Experiment gives bulk Mg3P2 (Ia-3) a band gap of 1.6 eV (approximate value). At the HSE06@PBE level, the (111) surface of Mg3P2 [Pn-3m] (6.9 Å film) shows a calculated band gap of 2.11 eV. At the PBEsol level, the (110) surface of NaLiSe [F-43m] (18.4 Å film) (remark: doubtful: the cells may differ in a second way, such as a distortion that only some of them made, so their differences needn't come from the stated change) shows an electron affinity of 2.25 eV. At the r2SCAN level, Al2Cu(100) [C2/m, no. 12] (20.1 Å film) shows a density of states within about 0.2 eV of the Fermi level of 0.315 states/eV per atom. At the TPSS level, a Cd-for-Bi substitution in Ag3Bi [Pm-3m, no. 221] (1 in 8) (remark: doubtful) shows a density of states within about 0.4 eV of the Fermi level of 0.254 states/eV per atom. As measured, GaTe (C2/m) has a volume of 29.94 Å³/atom (diffraction). At the PBE+D3(BJ) level, ε-GaTe shows a volume of 29.8 Å³ per atom. According to revTPSS, neutral antisite Cu on the Zr sublattice in Zr3Cu2Zn [Fd-3m, no. 227] (24-atom cell, from the pure elements) (remark: doubtful: it includes the strain energy of another functional's geometry) has a formation energy of 0.54 eV. At the PBEsol level, a neutral Nb vacancy in TiNbMoSi6 [P2, no. 3] (36-atom cell) shows a density of states within about 0.4 eV of the Fermi level of 0.344 states/eV per atom. At the PBEsol level, a neutral Ga vacancy in zinc blende GaAs [F-43m, no. 216] (32-atom cell, Ga-rich) (remark: doubtful) shows a formation energy of 3.37 eV.